Compound; Symmetry; System; experiment; Method; Remark; Result
rock-salt LaTe; Fm-3m; -; -; revPBE; -; "stiffness matrix element C33 129 GPa; stiffness matrix element C44 8.4 GPa; stiffness matrix element C66 8.4 GPa"
Cd2SiO4; Fddd, No. 70; -; -; vdW-DF-cx; -; ΔHf -1.91 eV per atom
Li2ZnGe; F-43m, No. 216; -; -; HSE06; -; computed smallest direct band-gap energy Eg,dir 1.24 eV
dolomite CaMg(CO3)2; R-3, No. 148; -; -; LAK; -; computed smallest direct band-gap energy Eg,dir 6.35 eV
Na2W2O7; Cmce, No. 64; -; a = 7.216, b = 11.899, c = 14.716 Å (diffraction, on the paper's own axes); r²SCAN; -; "lattice parameter a 7.214 Å; unit cell dimension b 11.878 Å; cell parameter along the c axis 14.734 Å"
α-BeH2; Ibam, No. 72; -; -; PBEsol; -; "shear modulus of a randomly oriented polycrystal 27.9 GPa; tensile modulus (isotropic) 62.9 GPa; aggregate Poisson's ratio 0.128; stiffness matrix element C11 55.0 GPa; stiffness matrix element C12 3.0 GPa; stiffness matrix element C13 3.5 GPa"
BiCu3S3; P212121; -; BiCu3S3 (P212121): highest zone-centre phonon = 331 cm⁻¹ (film, Raman); RPBE; without LO-TO splitting; highest optical phonon frequency at Γ 310 cm⁻¹
CePt2; Fd-3m, No. 227; -; -; MACE-MPA-0 (a learned potential that was trained on PBE), at its own relaxed structure and not DFT's; -; ΔHf -1.01 eV per atom
SrTa2O6; Pnma; -; a = 11.013, b = 7.632, c = 5.621 Å (diffraction, on the paper's own axes); revPBE; -; "lattice parameter a 11.232 Å; unit cell dimension b 7.745 Å; cell parameter along the c axis 5.717 Å"
NbBr5; P-1; -; -; r2SCAN+rVV10; -; energy of cohesion 3.37 eV per atom
zircon-type DyVO4; -; structure relaxed at the r²SCAN level; band gap = 3.65 eV (powder, diffuse reflectance); r2SCAN0; 4f levels left out; computed electronic band gap 5.54 eV
inverse spinel MgIn2S4; Imma, No. 74; -; -; HSE06+D3; -; bulk modulus B 82 GPa
ScAg2; I4/mmm, No. 139; -; a = 3.519, c = 8.992 Å (MoSi2 type); revTPSS; -; "lattice parameter a 3.500 Å; cell parameter along the c axis 8.875 Å"
cubic BaZrO3; Pm-3m; -; a = 4.193 Å (polycrystal, X-ray diffraction); LDA; -; lattice parameter a 4.147 Å
BaLa2In2Se7; Pbam; -; -; LDA; -; atomic volume 26.0 Å^3/atom
BaMnF4; Cmc21; -; -; RPBE; -; bulk modulus B 46 GPa
KFeO2; Pbca, No. 61; -; formation enthalpy = -691 kJ/mol (298 K, thermochemical tables); rev-vdW-DF2; -; ΔHf -1.66 eV per atom
BiCdO2Cl; P21/m, No. 11; -; -; HSE06; -; ΔHf -1.21 eV per atom
alpha-NbO2; -; -; a = 13.7, c = 5.987 Å (diffraction); r2SCAN+D4; -; "lattice parameter a 13.700 Å; cell parameter along the c axis 5.982 Å"
α-MgH2; P42/mnm, No. 136; -; formation enthalpy = -75 kJ/mol (298 K); r²SCAN; -; ΔHf -0.27 eV per atom
YNiGe3; Cmmm, No. 65; -; -; r2SCAN0; -; ΔHf -0.61 eV per atom
Ce15B8N25; R-3c, No. 167; -; volume = 13.38 Å³/atom (diffraction); r2SCAN+rVV10; -; atomic volume 12.5 Å^3/atom
weissbergite (TlSbS2); -; -; -; revPBE+D3; D3 may have made this false; ΔHf -0.39 eV per atom
Cu2CoSnS4; I-42m; -; -; r2SCAN0; -; m_spin(Co) 2.58 Bohr magnetons